Compound  Symmetry  System  Method  Remark  Result  measured
MgInAlO4  R3m  at 3 GPa  GGA-PBEsol  doubtful: the cell isn't fully relaxed  volume 11.2 Å³ per atom  -
PbSiCSn  P3m1  at 4.5 GPa  rev-vdW-DF2  -  density of states within about 0.4 eV of the Fermi level 0.341 states/eV per atom  -
Ni8Ge3Si  Imm2  -  GGA-PBEsol  -  computed band gap 0.00 eV  -
cubic perovskite PbSnO3  -  -  GGA-PBEsol  -  computed smallest direct gap 2.489 eV  PbSnO3 (Fd-3m): band gap 2.8 eV (powder, UV-vis diffuse reflectance)